First-principles data

Experimentally, bulk LaScO3 (Pnma) has a band gap of 6.0 eV (onset of optical conductivity). With HSE06+D3(BJ)-ATM, we obtain for the (001) surface of orthorhombic LaScO3 (Pnma) (11.3 Å film) a calculated Eg of 5.1 eV. With DFT (PBEsol), we obtain for a (010) slab of ordered TaW1.5Mo0.5 (Cmm2, No. 35) (9.1 Å film) a calculated Eg of 0.0 eV. With PBE0, we obtain for Y5In3O12 (P1) a calculated Eg of 5.4 eV. Calculations on a (100) slab of PtNiAl2 (P21, No. 4) (4.7 Å film) with DFT (PBEsol) yield a calculated Eg of 0.0 eV. With DFT (PBE), we obtain for an isolated sheet of WSeTe (Pnnm, No. 58) (2 layers) a calculated Eg of 1.1 eV. With HSE03, we obtain for In3PAsSb (P3m1, No. 156) a calculated Eg of 0.0 eV. Calculations on a (11-20) slab of B2AsSb (P3m1, No. 156) (7.1 Å film) with PBEsol+D3(BJ) yield a calculated Eg of 0.8 eV. With r2SCAN meta-GGA, we obtain for PdNiZn2 (Pmmm, No. 47) a calculated Eg of 0.0 eV. As measured, bulk ZnO (wurtzite, P63mc) has a band gap of 3.4 eV (300 K). Calculations on a (110) slab of rock-salt zinc oxide (Fm-3m, No. 225) (9.2 Å film) with DFT (PBEsol) yield a calculated Eg of 0.0 eV. Experiment gives Mg0.5Zn0.5O (alloy) a band gap of 4.5 eV (film). Calculations on MgZnO2 (Cmmm) with HSE06 hybrid DFT yield a calculated Eg of 3.7 eV. Calculations on a (11-20) slab of ZnSnCTe (R3m, No. 160) (3.8 Å film) with DFT-LDA yield a calculated Eg of 0.7 eV. With GFN1-xTB (tight binding), we obtain for SnGe2Si3C6 (P-62m, No. 189) a calculated Eg of 2.1 eV. In the lab, bulk CsCl (CsCl type, Pm-3m) shows a band gap of 8.3 eV (mostly low-temperature values). With HSE06@PBE, we obtain for a (110) slab of CsCl (cesium chloride) (Pm-3m, No. 221) (16.8 Å film) a calculated Eg of 5.7 eV. In experiments on bulk ZrO2 (P21/c), the band gap is 5.5 eV. Calculations on a (110) slab of anatase-type zirconia (5.6 Å film) with HSE06@PBE yield a calculated Eg of 5.9 eV. With DFT-LDA, we obtain for HfTa3 (Cmmm, No. 65) a calculated Eg of 0.0 eV. Calculations on NiPdSi (F-43m, No. 216) with DFT (PBEsol) yield a calculated Eg of 0.0 eV. With r2SCAN meta-GGA, we obtain for a (10-11) slab of BaAg2S2 (P-3m1, No. 164) (13.5 Å film) a calculated Eg of 1.3 eV. In the lab, WTe2 (1T', 6-layer polytype) shows a band gap of 0.06 eV (quantum spin Hall monolayer on bilayer graphene/6H-SiC, scanning tunneling spectroscopy). Calculations on an isolated sheet of 2H-tungsten ditelluride (P63/mmc, No. 194) (2 layers) with rev-vdW-DF2 yield a calculated Eg of 1.0 eV. With DFT (PBEsol), we obtain for BaSrSnTiO6 (Pmmm, No. 47) a calculated Eg of 2.6 eV. With DFT (PBEsol), we obtain for a (110) slab of PbSe (lead selenide) (about 15 Å thick, with Ge for the outermost Pb) a calculated Eg of 0.0 eV. Calculations on a (100) slab of In3P2Sb (I-4m2, No. 119) (4.3 Å film) with HSE06+D3(BJ) yield a calculated Eg of 1.8 eV. Calculations on a (11-20) slab of Pb3SSeTe (P3m1, No. 156) (4.3 Å film) with HSE06@PBE yield a calculated Eg of 2.0 eV. In the lab, bulk CdCl2 (R-3m) shows a band gap of 6.4 eV (single crystal, near-normal-incidence reflectance). Calculations on an isolated sheet of CdCl2 (cadmium chloride) (R-3m, No. 166) (5 layers) with PBE+D3(BJ) yield a calculated Eg of 3.5 eV. With r2SCAN meta-GGA, we obtain for ordered Mg3Sb0.5As1.5 (Cm, No. 8) a calculated Eg of 1.1 eV. Calculations on a (100) slab of TaNbO5 (Pmn21, No. 31) (9.6 Å film) with HSE06 hybrid DFT yield a calculated Eg of 3.5 eV. In the lab, bulk GeO2 (rutile, P42/mnm) shows a band gap of 4.68 eV (10 K, optical absorption). With r2SCAN meta-GGA, we obtain for a (001) slab of cristobalite-type germanium dioxide (P41212, No. 92) (9.1 Å film) a calculated Eg of 2.6 eV. Calculations on an isolated sheet of ordered Sn0.5Ge0.5S (Pmc21, No. 26) (3 layers) with HSE06@PBE yield a calculated Eg of 1.4 eV. With HSE06@PBE, we obtain for a (010) slab of Ge4SSeTe2 (Cm, No. 8) (6.0 Å film) a calculated Eg of 1.0 eV. Experimentally, SiO2 (amorphous) has a band gap of 8.9 eV (approximate). Calculations on beta-quartz silica with HSE06@PBE yield a calculated Eg of 7.4 eV. Calculations on a (100) slab of TaMnSi4 (C2/m, No. 12) (7.8 Å film) with DFT (PBE) yield a calculated Eg of 0.0 eV. With HSE06@PBE, we obtain for a sheet of Hg2SiO4 (Fddd) (2 layers) a calculated Eg of 4.3 eV. Calculations on a (11-20) slab of MgZnSSe (P3m1, No. 156) (10.1 Å film) with PBE0@PBE yield a calculated Eg of 4.1 eV.